First-principles data

When cubic antiperovskite Na3OI (biaxially strained by +1.2% in the (001) plane) is calculated with GGA-PBE, the static dielectric constant ε0 is 8.6.
We ran LDA on PdNiSn2 (No. 11) and found that its electronic DOS in a window of about ±0.2 eV centered on the Fermi energy is 0.314 states/eV per atom.
When Ni5S8 (No. 12) (biaxially strained by -1% in the (001) plane) is calculated with GGA-PBE, the lattice parameter a is 10.02 Å, the unit cell dimension b is 6.712 Å, the lattice parameter c is 7.689 Å, the volumetric mass density is 4.583 g/cm³, the average nearest-neighbour interatomic distance is 2.260 Å and the min. Ni–1NN distance is 2.224 Å.
We ran optB88-vdW on BaCa2Sn3O9 (P4/mmm) and found that its formation energy per atom is -2.42 eV/atom.
We ran GGA-PBE on HfSiO4 (No. 216) and found that its G_VRH is 22.29 GPa, its Young's modulus (Voigt–Reuss–Hill average) is 62.61 GPa, its c11 is 128.5 GPa, its c12 is 99.03 GPa and its c44 is 29.44 GPa. Experimentally, HfSiO4 (I41/amd) has a Young's modulus of 297 GPa (powder, nanoindentation).
We ran GGA-PBEsol on ScVHg (I4mm) (remark: not the ground state) and found that its total magnetic moment per atom is 0.22 μB/atom.
We ran MACE-MPA-0 (machine-learned potential) on A15 V3Si (+2% biaxial strain in (001), no Poisson relaxation) and found that its strain energy per atom is 10.32 meV per atom and its mean in-plane normal stress in the tension-positive convention is 6.010 GPa.
When SrPbTi2O6 (No. 107) (cell parameters taken from BaSrTi2O6) is calculated with GGA-PBEsol, the average nearest-neighbour interatomic distance is 2.045 Å and the average of the 12 shortest interatomic distances from the Pb site is 2.802 Å.
We ran SevenNet-0 (machine-learned potential) on SrCeO3 (No. 156) (biaxially strained by -4.5% in the (0001) plane) and found that its volume per atom is 15.0 Å3/atom.
When Bi3SbTe6 (No. 160) is calculated with LDA, the volume per atom is 32.7 Å3/atom.
We ran GGA-PBE on 3C-BaRuO3 and found that its electronic DOS in a window of about ±0.2 eV centered on the Fermi energy is 0.433 states/eV per atom, its near-EF spin polarization is -7.32 % and its highest spin moment of any atom is 1.186 μB.
When PdAgCuBi (P3m1) is calculated with PET-OMAD-S (machine-learned potential), the wavenumber of the lowest-lying optical phonon at the Brillouin zone centre (negative if imaginary) is 62.53 cm-1.
We ran GGA-PBEsol on VOS (No. 31) (cell parameters taken from TaOS) (remark: doubtful) and found that its highest spin moment of any atom is 1.078 μB.
When a 2D form of VSeTe (+2% uniaxial strain along the shortest lattice vector) is calculated with GGA-PBEsol (remark: doubtful: the gap is so narrow that the bands may be inverted), the conduction-band effective mass is 0.48 m_e.
When Li2AgNbO4 (No. 187) (12 GPa) is calculated with GGA-PBE, the electronic DOS in a window of about ±0.2 eV centered on the Fermi energy is 0.194 states/eV per atom.
When Pd2NiPtGe4 (No. 6) is calculated with TPSS, the electronic DOS in a window of about ±0.2 eV centered on the Fermi energy is 0.314 states/eV per atom.